formula  symmetry  case  lab value  theory  remark  result
CaS2  I4/mcm  -  -  PET-OMAD-S (machine-learned potential)  -  Hill shear modulus 39.35 GPa; Young's modulus (Voigt–Reuss–Hill average) 96.12 GPa; single-crystal elastic constant C11 101.3 GPa; single-crystal elastic constant C12 57.31 GPa; single-crystal elastic constant C13 24.49 GPa; single-crystal elastic constant C33 105.2 GPa
MoNbS3Se  P3m1  +1.5% strain along [11-20], no Poisson relaxation  -  r²SCAN+D3(BJ)  -  softest optical mode frequency at q = 0 (negative if unstable) 25.18 cm⁻¹
Rb2NbSeCl5  I4mm  at 2 GPa  -  r2SCAN  without LO-TO splitting  maximum zone-center phonon frequency (no LO-TO splitting) 353 cm⁻¹
Al3AsPSb  C222  uniaxially strained by -1% along [010]  -  r2SCAN  without LO-TO splitting  maximum zone-center phonon frequency (no LO-TO splitting) 406 cm⁻¹
CaLi2S4Si  I-42m  -  -  r2SCAN  -  εs 11
Zr2CuAs4  P-4m2  -0.75% biaxial strain in the (001) plane  -  LDA  -  average volume per atom 18 Å^3/atom
Bi2SSb2SeTe4  Cm  uniaxially strained by -2% along [001]  -  DD-r²SCANH  -  calculated band-gap energy 0.7 eV
InAl3P4  I4/mmm  -  -  PBEsol  -  calculated band-gap energy 0.0 eV
PbYAgS2Se  Cmcm  on the lattice of BaYAgS2Se  -  PET-OMAD-S (machine-learned potential)  without LO-TO splitting  maximum zone-center phonon frequency (no LO-TO splitting) 256 cm⁻¹
AgIn  P6_3/mmc  -  -  PET-OMAD-S (machine-learned potential)  -  average volume per atom 22 Å^3/atom
La4O4Pb3Si  I4mm  -  -  GAM  doubtful  N(E) within ~0.4 eV of EF 0.376 states/eV per atom
B2HfO6Sr  R-3c  -  -  r2SCAN  -  average volume per atom 12 Å^3/atom
Ni3W  I4/mmm  -  -  r2SCAN  -  softest optical mode frequency at q = 0 (negative if unstable) 182.5 cm⁻¹
BeCdSe2  Cm  -  -  PBEsol  without LO-TO splitting  maximum zone-center phonon frequency (no LO-TO splitting) 501 cm⁻¹
CsAuSe  Cmcm  -  -  vdW-DF-C09  -  electron effective mass m* 0.29 m_e
AuInTe2  P1  -  -  LDA  -  ΔEf -0.1 eV/atom
AgAlPd2  P4/mmm  -  -  HSE06  -  calculated band-gap energy 0.0 eV
wurtzite BP  -  ε_biax = +2.25% in the (11-20) plane  unstrained BP (F-43m): volume 11.68 Å³/atom (diffraction)  r2SCAN  -  average volume per atom 12 Å^3/atom
AuGaHf  F-43m  -  -  r2SCAN  without LO-TO splitting  maximum zone-center phonon frequency (no LO-TO splitting) 176 cm⁻¹
AgCa2GaRh  Imm2  -  -  HISS  -  calculated band-gap energy 0.0 eV
GeO8Sn3  P-4m2  under 2.5 GPa pressure  -  r2SCAN  -  a-axis lattice constant 3.916 angstrom; unit cell dimension c 9.886 angstrom; ρ_calc 6.098 g/cc; nearest-neighbor distance averaged over all atoms 1.971 angstrom; shortest O–neighbor distance in the first coordination shell 1.845 angstrom; longest O bond length in the first coordination shell 2.093 angstrom
SSc3Se2  Immm  -  -  r2SCAN  -  a-axis lattice constant 3.803 angstrom; unit-cell parameter b 5.340 angstrom; unit cell dimension c 11.54 angstrom; ρ_calc 4.606 g/cc; nearest-neighbor distance averaged over all atoms 2.609 angstrom; shortest Se–neighbor distance in the first coordination shell 2.687 angstrom
Ga4Mn  Im-3m  ε_biax = +2% in the (111) plane  Ga4Mn (Im-3m): ordered moment 0.8 μB (for Mn, at 1.5 K, by neutron powder diffraction, on a polycrystal)  rVV10  -  N(E) within ~0.4 eV of EF 0.419 states/eV per atom; largest local magnetic moment (spin contribution) 1.177 μB
AlGaIn3P5  Imm2  -  -  HSE06  -  calculated band-gap energy 1.9 eV